First-principles data

ordered Li$_2$Zn$_{0.5}$Cd$_{0.5}$Cl$_4$ [F$\bar{4}$3m, cubic] / HSE06+D3(BJ) / calculated electronic band gap 5.52 eV
half-Heusler MnNiAs, (110) face, 10.0 Å thick film / PBEsol / calculated electronic band gap 0.00 eV
YInGe2O7 [C2] / PBE0@PBE / calculated electronic band gap 5.20 eV
CdI2-type HfS$_2$ / HSE06 / calculated electronic band gap 1.86 eV [experimental value: band gap = 1.7 eV]
tetragonal HfO$_2$, (100) face, 5.3 Å thick film / PBE0@PBE / calculated electronic band gap 4.83 eV [experimental value: bulk HfO2 (phase not stated): band gap = 5.68 eV]
FeB-type TiSi [Pnma] / AM05 / calculated electronic band gap 0.00 eV [experimental value: band gap = 0 eV (metallic, no gap)]
Li4SeS3 [P3m1] / GW (G0W0 from PBE) / calculated electronic band gap 2.04 eV
ordered Ca$_{0.5}$Ba$_{0.5}$S [R$\bar{3}$m, rhombohedral], (11$\bar{2}$0) face, 8.5 Å thick film / PBEsol / calculated electronic band gap 2.08 eV
ordered Cd$_{0.5}$Zn$_{0.5}$Te$_{0.75}$Se$_{0.25}$ [Fmm2, orthorhombic] / PBE / calculated electronic band gap 0.63 eV
MoO$_3$-II [P2$_1$/m, monoclinic] / HSE06@PBE / calculated electronic band gap 3.35 eV [experimental value: MoO3 (orthorhombic alpha-MoO3, Pnma): band gap = 3.2 eV]
BiSb [P2/m, monoclinic], (001) face, 6.4 Å thick film / HSE06 (remark: doubtful: the k-points may have missed a band edge, or a crossing of bands) / calculated electronic band gap 0.47 eV
PbCa$_2$F$_6$ [P$\bar{3}$m1, trigonal], (10$\bar{1}$0) face, 6.8 Å thick film / PBEsol / calculated electronic band gap 4.69 eV
ZrPtSi [Pnma, orthorhombic] / SCAN / calculated electronic band gap 0.00 eV
InP, (110) face, 8.4 Å thick film / HSE06@PBE / calculated electronic band gap 1.83 eV [experimental value: bulk InP (cubic (-43m), F-43m): band gap = 1.35 eV]
InTe [P6$_3$/mmc, hexagonal] / LDA / calculated electronic band gap 0.15 eV [experimental value: InTe (P63/mmc): band gap = 2.1 eV (film, 1 layer, scanning tunnelling spectroscopy)]
Pt$_3$Ge$_2$ [Cmcm, orthorhombic], (100) face, 3.5 Å thick film / optB88-vdW / calculated electronic band gap 0.21 eV
La2WO6 [I-42m] / r2SCANh / calculated electronic band gap 5.18 eV
ScGa [Pm-3m], (110) surface, 9.5 Å film / PBE / calculated electronic band gap 0.00 eV
rocksalt RbH [Fm$\bar{3}$m, cubic], (110) face, 12.6 Å thick film / HSE06@PBE / calculated electronic band gap 3.13 eV [experimental value: bulk RbH (Fm-3m): band gap = 4.91 eV (powder, optical transmission)]
ordered InTe$_{0.5}$Se$_{0.5}$ [P3m1, trigonal], sheet, 2 layers thick / HSE06@PBE / calculated electronic band gap 1.38 eV
Al$_2$CS [P3m1, trigonal] / LDA / calculated electronic band gap 1.58 eV
InGaSe2 [R3m], sheet, 3 layers / LDA / calculated electronic band gap 0.74 eV
CoF$_3$ [R$\bar{3}$c, rhombohedral], (10$\bar{1}$0) face, 7.4 Å thick film / PBE (remark: not the ground state; doubtful: the gap is so narrow that the bands may be crossed or inverted) / calculated electronic band gap 0.13 eV
ordered In$_{0.4}$Ga$_{0.6}$As [R3m, rhombohedral], (11$\bar{2}$0) face, 6.2 Å thick film / PBE / calculated electronic band gap 0.32 eV [experimental value: In0.4Ga0.6As (alloy, F-43m): band gap = 0.9 eV (polycrystal, direct, n-type, extrapolated to 0 K, optical absorption)]
cubic perovskite SrTiO$_3$ / HSE03 / calculated electronic band gap 3.07 eV [experimental value: band gap = 3.3 eV (perovskite)]
Pb$_3$SSe$_2$ [Immm, orthorhombic] / LDA / calculated electronic band gap 0.23 eV
ordered W$_{0.5}$Mo$_{0.5}$SSe [Pm, monoclinic] / MS2 / calculated electronic band gap 0.84 eV [experimental value: W0.5Mo0.5SSe (alloy, P63/mmc): optical gap = 1.74 eV (nanostructure, UV-Vis absorbance)]
HgS [P6$_3$mc, hexagonal], (10$\bar{1}$0) face, 7.2 Å thick film / PBEsol / calculated electronic band gap 0.35 eV [experimental value: bulk HgS (red HgS, P3121): band gap = 2.1 eV]
GeSe$_2$ [Fdd2, orthorhombic] / PBE0@PBE / calculated electronic band gap 3.02 eV [experimental value: GeSe2 (amorphous): optical gap = 2.18 eV (298 K, Tauc gap)]
ordered Ga$_{0.8}$Al$_{0.2}$P [Imm2, orthorhombic], (100) face, 3.9 Å thick film / PBEsol / calculated electronic band gap 1.98 eV
t-Te, (0001) face, 4.0 Å thick film / WC / calculated electronic band gap 0.00 eV [experimental value: bulk Te (hexagonal, P3121): band gap = 0.34 eV]
W5Mo2 [Fmmm], (100) surface, 6.3 Å film / r2SCAN / calculated electronic band gap 0.00 eV